DFT results

Formula & Space group & Case & observed & Functional & Result \\
\hline
GdBiO3 & P31m & - & GdBiO3 (fluorite-type cubic, Fm-3m): band gap = 2.25 eV (powder, UV-Vis diffuse reflectance) & HSE06 hybrid DFT & calculated direct gap E$_g$^dir 4.17 eV \\
alpha-AgCuPO$_4$ & - & - & - & r2SCAN+rVV10 & calculated direct gap E$_g$^dir 1.10 eV \\
In$_3$F$_5$ & No. 6 & - & - & HSE06 hybrid DFT & calculated direct gap E$_g$^dir 3.19 eV \\
GdRuO4 & Pca21 & - & - & HSE06 hybrid DFT & calculated direct gap E$_g$^dir 2.64 eV; calculated SOC-corrected band gap 2.55 eV \\
Li2BiIO5 & P3 & - & - & r2SCAN meta-GGA & calculated direct gap E$_g$^dir 1.37 eV \\
In$_2$SiTe$_5$ & No. 20 & - & - & r2SCAN+rVV10 & calculated direct gap E$_g$^dir 0.82 eV \\
Cs2Rb2HgS2 & R-3m & - & - & HSE06 hybrid DFT & calculated direct gap E$_g$^dir 2.99 eV; calculated SOC-corrected band gap 2.88 eV \\
Y$_3$InN$_4$ & No. 166 & - & - & r2SCAN meta-GGA & calculated direct gap E$_g$^dir 1.48 eV \\
Y$_8$MnFe$_3$Sc$_3$AlO$_{24}$ & No. 9 & - & - & HSE06 hybrid DFT & calculated direct gap E$_g$^dir 2.71 eV; calculated SOC-corrected band gap 2.69 eV \\
AlSbO3S & P-1 & - & - & r2SCAN+rVV10 & calculated direct gap E$_g$^dir 2.15 eV \\
Li7Mn9Rh7O32 & R3m & - & - & HSE06 hybrid DFT & calculated direct gap E$_g$^dir 2.38 eV; mass density 5.24 g cm⁻³; ΔE vs. competing phases 4 meV per atom \\
Mg3VO4 & P63/mmc & - & - & HSE06 hybrid DFT & calculated direct gap E$_g$^dir 3.07 eV \\
BaMn2P2 & I4/mmm & - & - & HSE06 hybrid DFT & calculated direct gap E$_g$^dir 1.22 eV \\
IrO(NO$_3$)$_2$ & No. 1 & - & - & r2SCAN+rVV10 & calculated direct gap E$_g$^dir 0.58 eV \\
BaZrSe$_3$ (barium zirconium selenide) & No. 62 & - & - & r2SCAN meta-GGA & calculated direct gap E$_g$^dir 1.03 eV \\
BN (boron nitride) & No. 186 & - & BN (cubic, zincblende, F-43m): density = 3.48 g/cm³ (theoretical density); BN (hexagonal (layered), P63/mmc): smallest direct gap = 6.42 eV (film, 300 K, photocurrent excitation spectroscopy) & HSE06+D3 & calculated direct gap E$_g$^dir 9.36 eV; mass density 3.58 g cm⁻³; ΔE vs. competing phases 14 meV per atom \\
LiO$_2$ (lithium superoxide) & No. 66 & - & - & HSE06 hybrid DFT & calculated direct gap E$_g$^dir 2.80 eV \\
Y2Zr2O7 & P1 & - & - & HSE06 hybrid DFT & calculated direct gap E$_g$^dir 5.51 eV; calculated SOC-corrected band gap 5.47 eV \\
Mo(NH$_3$)$_4$O(OH)·2H$_2$O & No. 8 & - & - & HSE06 hybrid DFT & calculated direct gap E$_g$^dir 2.29 eV \\
LaMoN$_3$ & No. 33 & - & - & r2SCANh & calculated direct gap E$_g$^dir 1.77 eV; mass density 7.05 g cm⁻³; ΔE vs. competing phases 13 meV per atom \\
CsRbCu4F12 & P21 & - & - & HSE06 hybrid DFT & calculated direct gap E$_g$^dir 1.25 eV \\
MgPNS2 & R-3 & - & - & r2SCAN+rVV10 & calculated direct gap E$_g$^dir 3.08 eV \\
SrAlO2F & P21/m & - & - & r2SCAN meta-GGA & calculated direct gap E$_g$^dir 4.84 eV \\
FeTaO4 & I41/a & - & - & HSE06 hybrid DFT & calculated direct gap E$_g$^dir 3.56 eV \\
AgMg2F6 & C2/m & - & - & HSE06 hybrid DFT & calculated direct gap E$_g$^dir 2.76 eV \\
ScB$_3$S$_6$ & No. 14 & - & - & r2SCAN+rVV10 & calculated direct gap E$_g$^dir 2.33 eV \\
LiTlRhMo$_2$O$_3$(PO$_4$)$_3$ & No. 11 & - & - & r2SCAN+U & calculated direct gap E$_g$^dir 1.29 eV \\
ZnZrN$_2$ & No. 141 & - & - & HSE06 hybrid DFT & calculated direct gap E$_g$^dir 2.54 eV; calculated SOC-corrected band gap 1.78 eV \\
Mg3V2O5 & C2/m & - & - & r2SCAN+U & calculated direct gap E$_g$^dir 2.45 eV \\
ZnReCl$_6$ & No. 163 & - & - & HSE06 hybrid DFT & calculated direct gap E$_g$^dir 2.82 eV \\
GdTaO$_4$ (gadolinium orthotantalate) & No. 14 & - & - & HSE06 hybrid DFT & calculated direct gap E$_g$^dir 5.46 eV \\
Sr$_3$Y$_2$Sb$_4$ & No. 15 & spin-restricted & - & r2SCAN meta-GGA & calculated direct gap E$_g$^dir 0.77 eV \\